First-principles data

Formula & Symmetry & System & Method & Remark & Result & observed \\
\hline
Ge$_2$SSe & - & sheet, in-plane strain: -2.4%, biaxial & DFT (PBE) & - & energy relative to the unstrained cell 8.607 meV/atom; mean in-plane stress, positive in tension -1.436 N/m & - \\
HfSr$_4$O$_6$ & No. 167 & - & DFT (PBEsol) & doubtful: it includes the strain energy of another functional's geometry & formation energy -3.21 eV/atom & - \\
Sn$_3$Ge$_5$Se$_7$Te & No. 6 & - & rev-vdW-DF2 & - & volume 25.6 Å³/atom & - \\
Al$_6$CuNi$_3$Co$_2$ & No. 8 & - & PET-OMat-S (machine-learned potential) & without LO-TO splitting & highest zone-center phonon frequency 361 cm-1 & - \\
B2 AuLu & No. 221 & biaxial ε$_∥$ = -3%, (111) plane & revPBE+D3(BJ)+SOC & - & density of states within about 0.2 eV of the Fermi level 0.497 states/eV per atom; mean Fermi velocity 6.685 10⁵ m/s & - \\
In$_2$AuAg$_5$ & No. 21 & -0.8% axial strain in the [010] direction & DFT (PBE) & doubtful: the k-mesh, or the interpolation on it, may be too coarse & density of states within about 0.2 eV of the Fermi level 0.302 states/eV per atom & - \\
Pt$_6$SiGe$_2$ & No. 174 & - & PET-OMat-S (machine-learned potential) & - & elastic constant C44 54.56 GPa & - \\
Ti4CoNiCu2 & P4mm & +3.6% biaxial strain in the (110) plane, other dimensions held & DFT (PBE) & - & net magnetic moment 0.15 μB/atom & - \\
GeSc2Se2Te2 & I-4m2 & - & r2SCAN meta-GGA & - & formation energy -1.09 eV/atom & - \\
GeSi5C5Sn & P3 & - & PET-OMat-S (machine-learned potential) & - & elastic constant C44 98.63 GPa; Poisson's ratio (Hill average) 0.180; Vickers hardness (empirical estimate) 19.47 GPa; longitudinal speed of sound in a polycrystal 8.841 km/s; transverse speed of sound in a polycrystal 5.522 km/s; elastic Debye temperature 773.8 K & - \\
BiSb3Zr4O14 & R-3m & - & MACE-MPA-0+D3(BJ) (machine-learned potential) & without LO-TO splitting & highest zone-center phonon frequency 741 cm-1 & - \\
Al$_9$Pt$_2$ & No. 14 & - & DFT (PBE) & - & density of states within about 0.4 eV of the Fermi level 0.272 states/eV per atom & - \\
2H-silver aluminate & - & biaxial ε$_∥$ = +0.5%, (0001) plane & DFT (PBEsol) & without LO-TO splitting & highest zone-center phonon frequency 776 cm-1 & unstrained AgAlO2 (3-layer polytype, R-3m): highest zone-centre phonon = 711 cm⁻¹ (powder, Raman) \\
Pb2SnTiO6 & P4mm & - & SevenNet-0 (machine-learned potential) & - & formation energy -1.89 eV/atom & - \\
Al$_3$AsSb$_2$ & No. 156 & biaxial ε$_∥$ = -1.5%, (11-20) plane & DFT-LDA & without LO-TO splitting & highest zone-center phonon frequency 372 cm-1 & - \\
NiCo$_2$Ti$_3$Si$_3$ & No. 38 & biaxial ε$_∥$ = +0.75%, (001) plane & SevenNet-l3i5 (machine-learned potential) & - & energy relative to the unstrained cell 1.181 meV/atom; mean in-plane stress, positive in tension 1.920 GPa & - \\
Ba2CaHf3O9 & P4/mmm & - & MACE-MPA-0 (machine-learned potential) & - & volume 14.5 Å³/atom & - \\
Zn$_{10}$SSe$_8$Te & No. 8 & - & DFT (PBEsol) & - & volume 22.6 Å³/atom & - \\
Co$_6$Fe & No. 166 & - & DFT (PBEsol) & - & volume 10.5 Å³/atom & - \\
Hg2MgSe2Te & Immm & - & WC & - & density of states within about 0.2 eV of the Fermi level 0.311 states/eV per atom & - \\
Cu$_3$Co & No. 65 & +3% axial strain in the [100] direction & DFT (PBEsol) & - & density of states within about 0.2 eV of the Fermi level 0.694 states/eV per atom; mean Fermi velocity 3.333 10⁵ m/s; spin polarisation near the Fermi level -51.28 %; largest spin moment on one atom 1.356 μB; energy relative to the unstrained cell 4.682 meV/atom; uniaxial stress, positive in tension 4.686 GPa & - \\
Zr$_4$MgO$_8$ & No. 166 & - & DFT (PBE) & - & density of states within about 0.4 eV of the Fermi level 0.275 states/eV per atom & - \\
cubic lead titanate & No. 221 & - & GW (G0W0@PBEsol) & - & calculated smallest direct gap 3.078 eV & - \\
PbFe$_2$BaO$_6$ & No. 123 & biaxial ε$_∥$ = -2.4%, (001) plane & RPBE & - & net magnetic moment 0.70 μB/atom & - \\